Simulation summary

Q: What does SevenNet-l3i5+D3(BJ) (machine-learned potential) give for C4Cl3CoO4Ge (space group R3) (at 1 GPa) (remark: without LO-TO splitting)?
A: The highest-frequency Γ mode without LO–TO splitting is 2109 cm-1.

Task: estimate the Stillinger-Weber (force field) result for Hg3Zn2Se5 (space group R3m) (remark: without LO-TO splitting).
Answer: highest-frequency Γ mode without LO–TO splitting 319 cm-1

Task: estimate the DFT (PBEsol) result for MgLaNi2P2 (space group P-3m1) (remark: without LO-TO splitting).
Answer: highest-frequency Γ mode without LO–TO splitting 326 cm-1

Task: estimate the DFT (PBEsol) result for ScPbIO6 (space group P312) (remark: without LO-TO splitting).
Answer: highest-frequency Γ mode without LO–TO splitting 658 cm-1

Q: What does PET-OMat-S+D3(BJ) (machine-learned potential) give for C2H6Br5SeTa (space group Cmc21) (remark: without LO-TO splitting)?
A: The highest-frequency Γ mode without LO–TO splitting is 3108 cm-1.

Task: estimate the hybrid DFT (HSE06) result for Rb2NaZnF6 (space group Fm-3m) (remark: without LO-TO splitting).
Answer: highest-frequency Γ mode without LO–TO splitting 458 cm-1

Q: What does PET-OMat-S (machine-learned potential) give for ScFeMo4 (space group C2/m) (remark: without LO-TO splitting)?
A: The highest-frequency Γ mode without LO–TO splitting is 283 cm-1.

Task: estimate the hybrid DFT (HSE06) result for NiIn4 (space group Im-3m) (remark: without LO-TO splitting).
Answer: highest-frequency Γ mode without LO–TO splitting 210 cm-1

Q: What does DFT (PBEsol) give for Fr4HgP2 (space group R-3m) (remark: without LO-TO splitting)?
A: The highest-frequency Γ mode without LO–TO splitting is 319 cm-1.

Q: What does MACE-MPA-0 (machine-learned potential) give for GdMgAsO (space group P4/nmm) (remark: without LO-TO splitting)?
A: The highest-frequency Γ mode without LO–TO splitting is 432 cm-1.

Task: estimate the DFT (PBEsol) result for Nb10Mo (space group C2/m) (remark: without LO-TO splitting).
Answer: highest-frequency Γ mode without LO–TO splitting 223 cm-1

Task: estimate the BLYP result for CsNaOsO4 (space group I-4) (remark: without LO-TO splitting).
Answer: highest-frequency Γ mode without LO–TO splitting 842 cm-1

Q: What does DFT (PBEsol) give for NbCu2Co (space group P4/mmm) (remark: without LO-TO splitting)?
A: The highest-frequency Γ mode without LO–TO splitting is 247 cm-1.

Task: estimate the DFT (PBEsol) result for AuSnSb (space group F-43m) (remark: without LO-TO splitting).
Answer: highest-frequency Γ mode without LO–TO splitting 101 cm-1

Task: estimate the PET-OMat-S+D3(BJ) (machine-learned potential) result for Mg2SnCdSe4 (space group C2/m) (remark: without LO-TO splitting).
Answer: highest-frequency Γ mode without LO–TO splitting 246 cm-1

Q: What does PET-MAD-S 1.6 (machine-learned potential) give for In4Hf2PbO12 (space group P1) (remark: without LO-TO splitting)?
A: The highest-frequency Γ mode without LO–TO splitting is 736 cm-1.

Task: estimate the DFT (PBEsol) result for CaNiSi2 (space group R-3m) (remark: without LO-TO splitting).
Answer: highest-frequency Γ mode without LO–TO splitting 339 cm-1

Q: What does SevenNet-l3i5+D3(BJ) (machine-learned potential) give for BaYLiSSe2 (space group Cmcm) (remark: without LO-TO splitting)?
A: The highest-frequency Γ mode without LO–TO splitting is 377 cm-1.

Q: What does DFT (r2SCAN) give for ZrRhAl (space group P-62m) (remark: without LO-TO splitting)?
A: The highest-frequency Γ mode without LO–TO splitting is 333 cm-1.

Task: estimate the DFT (r2SCAN) result for LiTaRuSi (space group F-43m) (remark: without LO-TO splitting).
Answer: highest-frequency Γ mode without LO–TO splitting 479 cm-1

Q: What does MACE-MPA-0+D3(BJ) (machine-learned potential) give for BaAl2TiO6 (space group R-3) (remark: without LO-TO splitting)?
A: The highest-frequency Γ mode without LO–TO splitting is 644 cm-1.

Task: estimate the DFT (PBEsol) result for Li2MgC2O6 (space group R-3) (remark: without LO-TO splitting).
Answer: highest-frequency Γ mode without LO–TO splitting 1432 cm-1

Q: What does MEAM (force field) give for Fe2Mn (space group Cmcm) (remark: without LO-TO splitting)?
A: The highest-frequency Γ mode without LO–TO splitting is 217 cm-1.

Q: What does MACE-MPA-0 (machine-learned potential) give for Sr2Mo2CP2 (space group C2/m) (remark: without LO-TO splitting)?
A: The highest-frequency Γ mode without LO–TO splitting is 638 cm-1.

Task: estimate the PET-OMat-S (machine-learned potential) result for WMo3 (space group P2/m) (remark: without LO-TO splitting).
Answer: highest-frequency Γ mode without LO–TO splitting 250 cm-1

Q: What does BLYP give for Zn2N (space group P42/mnm) (remark: without LO-TO splitting)?
A: The highest-frequency Γ mode without LO–TO splitting is 368 cm-1.

Task: estimate the DFT (PBEsol) result for Hf5C4O (space group R-3m) (remark: without LO-TO splitting).
Answer: highest-frequency Γ mode without LO–TO splitting 667 cm-1

Q: What does DFT (PBEsol) give for SrLa4Mg (space group P4/mmm) (remark: without LO-TO splitting)?
A: The highest-frequency Γ mode without LO–TO splitting is 192 cm-1.

Task: estimate the rev-vdW-DF2 result for α-As (+2.4% biaxial strain in the (0001) plane) (remark: without LO-TO splitting).
Answer: highest-frequency Γ mode without LO–TO splitting 222 cm-1
In experiments on unstrained As (R-3m), the highest zone-centre phonon is 255.7 cm⁻¹ (single crystal, Raman scattering at room temperature).

Q: What does SevenNet-l3i5 (machine-learned potential) give for Cu3AuPd6 (space group C2) (remark: without LO-TO splitting)?
A: The highest-frequency Γ mode without LO–TO splitting is 206 cm-1.

Task: estimate the MACE-MPA-0 (machine-learned potential) result for TaZr3Co4 (space group Pmmm) (remark: without LO-TO splitting).
Answer: highest-frequency Γ mode without LO–TO splitting 177 cm-1

Q: What does DFT (PBEsol) give for K2WF6 (space group P-62m) (remark: without LO-TO splitting)?
A: The highest-frequency Γ mode without LO–TO splitting is 525 cm-1.